| formula | space group | system | theory | result | lab value |
|---|---|---|---|---|---|
| Ga3 Pt1 Y4 | Imm2 | - | r²SCAN | a-axis length 3.965 Å; unit-cell parameter b 4.340 Å; unit-cell edge length c 21.80 Å; volumetric mass density 6.727 g/cc; mean nearest-neighbour distance 2.838 Å | - |
| B1 Pt4 Si1 | C2/m | - | r²SCAN | a-axis length 5.546 Å; unit-cell parameter b 5.540 Å; unit-cell edge length c 5.558 Å; volumetric mass density 15.99 g/cc; mean nearest-neighbour distance 2.270 Å; angle β between the conventional lattice vectors a and c 94.69 degrees | - |
| LaBi (lanthanum bismuthide) | P4/mmm | - | r²SCAN | a-axis length 4.297 Å; unit-cell edge length c 3.509 Å; volumetric mass density 8.915 g/cc; mean nearest-neighbour distance 3.509 Å; shortest Bi nearest-neighbour distance 3.509 Å; longest center-to-vertex distance in the Bi coordination polyhedron 3.509 Å | - |
| hexagonal La2O3 | P-3m1 | - | HSE06 | a-axis length 3.917 Å; unit-cell edge length c 6.133 Å; volumetric mass density 6.640 g/cc; mean nearest-neighbour distance 2.429 Å; shortest La nearest-neighbour distance 2.355 Å; longest center-to-vertex distance in the La coordination polyhedron 2.723 Å | a = 3.937, c = 6.13 Å (hexagonal), density = 6.51 g/cm³ (hexagonal, X-ray) |
| U2Rh2In | P4/mbm | - | PBEsol | a-axis length 7.542 Å; unit-cell edge length c 3.478 Å; volumetric mass density 13.37 g/cc; mean nearest-neighbour distance 2.768 Å | a = 7.553 Å (X-ray diffraction) |
| epsilon-Cu3Sn | Pmmn | - | r²SCAN | a-axis length 4.282 Å; unit-cell parameter b 5.474 Å; unit-cell edge length c 4.800 Å; volumetric mass density 9.130 g/cc; mean nearest-neighbour distance 2.612 Å; shortest Sn nearest-neighbour distance 2.705 Å | a = 4.32, b = 5.49, c = 4.74 Å (diffraction, on the paper's own axes), density = 8.9 g/cm³ (orthorhombic Cu3Ti type) |
| bismuth-I | - | +1.5% strain applied along the [112̄0] axis | r²SCAN | a-axis length 4.536 Å; unit-cell edge length c 12.27 Å; volumetric mass density 9.434 g/cc; mean nearest-neighbour distance 3.070 Å; shortest Bi nearest-neighbour distance 3.070 Å; longest center-to-vertex distance in the Bi coordination polyhedron 3.624 Å | unstrained Bi (A7, R-3m): a = 4.535, c = 11.814 Å (hexagonal axes), density = 9.8 g/cm³ (293 K) |
| Cd2 Hg1 Mg3 Se6 | P3m1 | at a pressure of 8 GPa | HSE06 | a-axis length 4.123 Å; unit-cell edge length c 19.98 Å; volumetric mass density 5.487 g/cc; mean nearest-neighbour distance 2.502 Å; shortest Cd nearest-neighbour distance 2.549 Å; longest center-to-vertex distance in the Cd coordination polyhedron 2.563 Å | - |